Calculated properties

When MgZnSSe (P3m1) is calculated with PBE, the lowest optical phonon at the zone centre (negative if imaginary) is 69.60 cm⁻¹. When zinc-blende ZnS (F-43m) (+3.6% shear strain between [001] and [110]) is calculated with PBEsol (remark: without LO-TO splitting), the highest zone-center phonon is 282 cm⁻¹. As measured, unstrained ZnS (F-43m) has a highest zone-centre phonon of 277 cm⁻¹ (Raman scattering at room temperature). When a freestanding sheet of Hf4S3Te3Se2 is calculated with PBE, the lattice constant a is 3.782 Å, the lattice constant b is 13.10 Å, the mean distance to the nearest neighbour is 2.652 Å, the height between the outermost atoms is 3.926 Å, the shortest distance from Te to its first shell of neighbours is 2.884 Å and the longest distance from Te to its first shell of neighbours is 2.923 Å. We ran SevenNet-l3i5 (machine-learned potential) on In2Ga3AlP6 (P3m1) and found that its shear modulus (Hill average) is 35.67 GPa, its Young's modulus (Hill average) is 90.01 GPa, its elastic constant C11 is 111.8 GPa, its elastic constant C12 is 36.75 GPa, its elastic constant C13 is 33.98 GPa and its elastic constant C33 is 134.4 GPa. We ran BLYP on PbMg3S4 (R3m) (under 1 GPa) and found that its computed band gap is 1.58 eV. We ran PBEsol on SnSi4Ge5 (I-4m2) (-1% uniaxial strain along [110]) and found that its energy relative to the unstrained cell is 0.719 meV/atom and its uniaxial stress, positive in tension is -0.954 GPa. When Fe6AgGe4 (R-3m) is calculated with PBE, the lattice constant a is 5.067 Å and the lattice constant c is 19.82 Å. When ScAuO2 (R-3m) (under 10 GPa) is calculated with r²SCAN, the elastic constant C33 is 466.4 GPa, the elastic constant C44 is 8.71 GPa and the Poisson's ratio (Hill average) is 0.407. We ran MACE-MPA-0 (machine-learned potential) on Ga2AlSb3 (I-4m2) ((001) biaxial strain, ε∥ = -3%, ε⊥ = 0) and found that its lowest optical phonon at the zone centre (negative if imaginary) is 51.93 cm⁻¹. We ran HSE06@PBE on Nb2O5 (I4/mmm) and found that its computed smallest direct gap is 2.906 eV. In experiments on Nb2O5 (orthorhombic, Pbam), the band gap is 3.5 eV. We ran PBEsol on Cd5SeTe4 (I4/mmm) (under uniaxial strain of +2% in the [110] direction, other dimensions fixed) and found that its mean distance to the nearest neighbour is 2.901 Å, its shortest distance from Cd to its first shell of neighbours is 2.800 Å and its longest distance from Cd to its first shell of neighbours is 3.097 Å. When P2Se3 (P21/c) is calculated with PBE+D3, the volume is 25.9 Å³ per atom.